{"compound": "wurtzite AlAs", "space_group": "P63mc", "method": "PBEsol", "cell volume per atom [Å^3/atom]": 22.8, "experimental value": "AlAs (F-43m): volume = 22.67 Å³/atom (diffraction)"}
{"compound": "ScGaAlN3", "space_group": "I4mm, tetragonal", "system": "-1% isotropic strain within the (001) plane", "method": "PBE", "computed E_gap [eV]": 0.79}
{"compound": "Rb2Ni3TiF12", "space_group": "R-3m, rhombohedral", "method": "PBE+U", "net magnetization [Bohr magnetons per atom]": 0.11}
{"compound": "FeCoPtNi", "space_group": "Pm, monoclinic", "system": "-2.25% [100] uniaxial strain, lateral dimensions fixed", "method": "r²SCAN", "computed E_gap [eV]": 0.00}
{"compound": "InGa2Al3N6", "space_group": "P3m1, trigonal", "system": "-1.6% isotropic strain within the (10-10) plane", "method": "PBE", "remark": "without LO-TO splitting", "highest Γ-point phonon frequency [1/cm]": 820}
{"compound": "β-cristobalite SiO2", "space_group": "I-42d", "system": "-0.5% biaxial strain in the (001) plane", "method": "non-SCC DFTB (tight binding)", "E_strained − E_unstrained [meV atom⁻¹]": 0.085, "avg. in-plane stress (+ = tension) [GPa]": -0.188}
{"compound": "CrFeZnAl", "space_group": "P4mm, tetragonal", "method": "SevenNet-0 (machine-learned potential)", "formation energy [eV atom⁻¹]": -0.07}
{"compound": "W3Ag", "space_group": "R-3m, rhombohedral", "method": "LDA (VWN)", "computed E_gap [eV]": 0.00}